Calculated properties

Na2NiTe2 (space group Cmc21), gap: own, wavelength: 2000, thickness: 500 | r2SCAN with independent particles and r2SCAN's gap | ion-clamped dielectric constant within the independent-particle approximation (IPA) 9.74
Rb2CaH4 (space group I4/mmm) | r2SCAN+rVV10 | total magnetic moment per atom 0.00 Bohr magnetons per atom
BT2 (space group C2/m) | r2SCAN+rVV10 | atomic volume 12.6 Å³ per atom; vs experiment: volume = 12.68 Å³/atom (diffraction)
TiO(SeO3) (space group P21/c) | HSE06 | atomic volume 13.1 Å³ per atom